When CsTiF₄ in Imma is calculated with DFT (r2SCAN), the computed band gap is 1.0 eV.
We ran GW (G0W0 from r2SCAN) on LiSnN in P6₃mc (start: r²SCAN) and found that its computed band gap is 1.7 eV.
We ran hybrid DFT (HSE06) on Ba₄N₂Se in Cmcm and found that its computed band gap is 1.0 eV.
We ran r2SCAN+rVV10 on WO₂Cl₂ in Fmm2 and found that its computed band gap is 2.8 eV. Experiment gives WO2Cl2 (Cc) a band gap of 2.8 eV (UV-vis diffuse reflectance).
When CmBO₃ in P2₁ is calculated with hybrid DFT (HSE06), the computed band gap is 5.8 eV.
When ThPtAsN in P4/nmm is calculated with DFT (r2SCAN), the computed band gap is 0.0 eV.
When ZnGa₂GeN₄ in P4̄2m is calculated with r2SCANh, the computed band gap is 2.5 eV. In experiments on ZnGa2GeN4 (alloy, P63mc), the band gap is 3.02 eV.
When TiCuGa in P63/mmc (no spin) is calculated with DFT (r2SCAN), the computed band gap is 0.0 eV.
We ran an optimally tuned hybrid with spin-orbit coupling on TlAlF₄ in I4/mcm and found that its computed band gap is 7.2 eV.
We ran DD-r2SCANH with spin-orbit coupling on SrPa₂O₆ in P6₃/mcm and found that its computed band gap is 6.2 eV.
We ran hybrid DFT (HSE06) on spinel MgRh2O4 in Fd-3m and found that its computed band gap is 3.1 eV.
When CuThNTe in P4/nmm is calculated with hybrid DFT (HSE06), the computed band gap is 1.8 eV.
When ThOsO4F4 in F-43m is calculated with DD-r2SCANH with spin-orbit coupling, the computed band gap is 7.0 eV.
When Ag₂CoCl₆ in P1̄ is calculated with r2SCAN+U, the computed band gap is 0.3 eV.
We ran hybrid DFT (HSE06) on Li₂ZnGeS₄ in I4̄ and found that its computed band gap is 3.9 eV. As measured, Li2ZnGeS4 (α, orthorhombic) has a band gap of 4.07 eV.
We ran hybrid DFT (HSE06) on Ba₂CoTaSe₆ in C2/m and found that its computed band gap is 0.8 eV.
When Mg5CdS6 in Cm is calculated with r2SCANh, the computed band gap is 4.1 eV.
When NaAgI₂ in P4/mmm is calculated with DFT (r2SCAN), the computed band gap is 1.3 eV.
We ran r2SCAN+D4 on SOCl₂·H₂O in P2₁ and found that its computed band gap is 3.9 eV.
When InGeTe3 in R-3 is calculated with hybrid DFT (HSE06), the computed band gap is 1.1 eV.
We ran DFT (r2SCAN) on VWO₄ in C2/m and found that its computed band gap is 0.0 eV.
When tetragonal RbCaF₃ is calculated with hybrid DFT (HSE06), the computed band gap is 8.9 eV. Experiment gives RbCaF3 (Pm-3m) a band gap of 10.9 eV.
When Sm₄Mg₁₃Ni₄Cd₃ in P2/m is calculated with DFT (r2SCAN) (remark: 4f levels left out), the computed band gap is 0.0 eV.
When Th₃As₄ in I4̄3d is calculated with r2SCAN+U, the computed band gap is 0.6 eV. Experiment gives it a band gap of 0.43 eV (experimental value quoted from the Gmelin handbook).